DFT results

HSE run on SiGe in P3m1 finished: calculated direct gap Eg,dir = 1.360 eV
GGA-PBE run on Li2HfWO6 in R3, +3.6% uniaxial strain along [0001] finished: calculated direct gap Eg,dir = 3.030 eV
PBE0@PBE run on rock-salt ZnO in Fm-3m, +1% uniaxial strain along [110] finished: calculated direct gap Eg,dir = 4.373 eV [experimental value: unstrained ZnO (P63mc): band gap = 3.2 eV (300 K)]
HSE06@PBE run on Rb2Ge2Cl3I3 in Pmmm, on the lattice of Rb2Sn2Cl3I3 finished: calculated direct gap Eg,dir = 1.404 eV
mBJ run on akimotoite (magnesium metasilicate) in R-3 finished: calculated direct gap Eg,dir = 8.484 eV [experimental value: MgSiO3 (enstatite, Pbca): band gap = 8.8 eV (300 K, normal-incidence specular reflectance)]
DFT-LDA run on Pb2ZrHfO6 in P4/mmm finished: calculated direct gap Eg,dir = 2.355 eV
HSE03 run on KInBr2 in P-3m1 finished: calculated direct gap Eg,dir = 3.332 eV
mBJ run on silicon diselenide (SiSe2) in I-42d finished: calculated direct gap Eg,dir = 3.133 eV
rSCAN run on Mg3Zn2CdO6 in Pm, -2.4% uniaxial strain along [010] finished: calculated direct gap Eg,dir = 1.607 eV
PW91 run on zirconium titanate (ZrTiO4) in Cmmm finished: calculated direct gap Eg,dir = 2.213 eV [experimental value: ZrTiO4 (alloy, Pbcn): band gap = 3.65 eV (diffuse reflectance at room temperature)]
HSE run on SnSSe, two-dimensional (2D) nanosheet, +3% biaxial strain in its plane finished: calculated direct gap Eg,dir = 2.184 eV
GGA-PBEsol run on MgCdSn2O6 in Pmn2_1, -1.5% biaxial strain in the (001) plane finished: calculated direct gap Eg,dir = 1.668 eV
HSE06@PBE run on ilmenite-type LiNbO3 in R-3, -2.4% biaxial strain in the (0001) plane finished: calculated direct gap Eg,dir = 5.896 eV [experimental value: unstrained LiNbO3 (R3c): smallest direct gap = 3.8 eV (single crystal, optical absorption)]
RPBE run on TiSiC2 in P3m1 finished: calculated direct gap Eg,dir = 1.107 eV
DFT-LDA run on CuAu-ordered GaAlAs2 in P-4m2, +1% uniaxial strain along [001] finished: calculated direct gap Eg,dir = 1.018 eV
B3LYP run on wurtzite aluminum antimonide finished: calculated direct gap Eg,dir = 2.083 eV [experimental value: AlSb (F-43m): smallest direct gap = 2.15 eV]
GW (G0W0 from PBE) run on CuInW2O8 in P2, -1% uniaxial strain along [001] finished: calculated direct gap Eg,dir = 1.202 eV
HSE03 run on In3GaTe2Se2 in P3m1 finished: calculated direct gap Eg,dir = 0.666 eV
vdW-DF-C09 run on spinel Lu2CdS4, -1.6% biaxial strain in the (001) plane finished: calculated direct gap Eg,dir = 0.861 eV [experimental value: unstrained Lu2CdS4 (Fd-3m): band gap = 2.5 eV (powder, 300 K, optical)]
HSE06@PBE run on laffittite (AgHgAsS3), -4.5% biaxial strain in the (001) plane finished: calculated direct gap Eg,dir = 2.313 eV [experimental value: unstrained AgHgAsS3 (Cc): band gap = 1.9 eV (powder)]
r²SCAN run on Zn2SeTe in P3m1, -3.6% uniaxial strain along [0001] finished: calculated direct gap Eg,dir = 1.147 eV [experimental value: unstrained ZnSe0.5Te0.5 (alloy, F-43m): band gap = 2.12 eV]
HSE06@PBE run on zinc-blende GaP in F-43m finished: calculated direct gap Eg,dir = 2.804 eV [experimental value: smallest direct gap = 2.9 eV (0 K)]
PBE0 run on GeSi5 in C2/m finished: calculated direct gap Eg,dir = 2.124 eV
HSE06@PBE run on Ga6InAlN8 in P-42m, -0.5% biaxial strain in the (001) plane finished: calculated direct gap Eg,dir = 2.789 eV
HSE06@PBE run on MoWSe4 in P-3m1, +2.4% uniaxial strain along [11-20] finished: calculated direct gap Eg,dir = 1.854 eV [experimental value: unstrained MoWSe4 (alloy, P63/mmc): smallest direct gap = 1.56 eV (optical absorption at room temperature)]
GW (G0W0 from PBEsol) run on magnesium acetylide (MgC2) in C2/c finished: calculated direct gap Eg,dir = 5.067 eV
LDA (VWN) run on Al5GaN6 in P4/mmm finished: calculated direct gap Eg,dir = 3.171 eV
rev-vdW-DF2 run on Ba2TiSnO6 in P4/mmm, +1.2% uniaxial strain along [001] finished: calculated direct gap Eg,dir = 2.838 eV
GFN1-xTB (tight binding) run on rhombohedral molybdenum disulfide, +1.5% biaxial strain in the (0001) plane (remark: doubtful: it relaxed to a cell whose proportions differ from the given one's by over 8%) finished: calculated direct gap Eg,dir = 1.217 eV
DFT-LDA run on Hf2ZrTiO8 in P-42m finished: calculated direct gap Eg,dir = 3.253 eV
GGA-PBEsol run on 2H-copper gallium oxide in P6_3/mmc (remark: doubtful) finished: calculated direct gap Eg,dir = 1.648 eV [experimental value: CuGaO2 (Pna21): band gap = 1.47 eV (powder, diffuse reflectance absorption edge)]
HSE run on HfZrTi2O8 in Pmm2, +4.5% shear strain between [001] and [010] finished: calculated direct gap Eg,dir = 3.777 eV